[revTPSS] tetragonal gold(I) iodide [#138]: unit-cell parameter a = 4.212 angstrom, cell parameter along the c axis = 15.018 angstrom [experiment: a = 4.35 Å (AuI type, tetragonal)]
[PBE] rutile MnF2 [P42/mnm]: unit-cell parameter a = 4.943 angstrom, cell parameter along the c axis = 3.322 angstrom [experiment: a = 4.87, c = 3.28 Å (rutile)]
[AM05] cubic cadmium sulphide [#216]: unit-cell parameter a = 5.844 angstrom [experiment: a = 5.832 Å (X-ray diffraction)]
[r2SCAN] hexagonal diiron phosphide: unit-cell parameter a = 5.783 angstrom, cell parameter along the c axis = 3.403 angstrom [experiment: a = 5.865, c = 3.456 Å (Fe2P type)]
[RPBE] orthorhombic nickel monoboride [#63]: unit-cell parameter a = 2.974 angstrom, length of lattice vector b = 7.412 angstrom, cell parameter along the c axis = 3.000 angstrom [experiment: a = 2.93 Å (oC8, on the paper's own axes)]
[PBEsol] Nowotny–Juza lithium zinc phosphide: unit-cell parameter a = 5.671 angstrom [experiment: a = 5.78 Å (antifluorite type)]
[PBEsol] Heusler Ru₂TiSn: unit-cell parameter a = 6.221 angstrom
[r2SCAN+rVV10] antifluorite Li2Se [Fm-3m]: unit-cell parameter a = 5.962 angstrom [experiment: a = 6.017 Å (295 K)]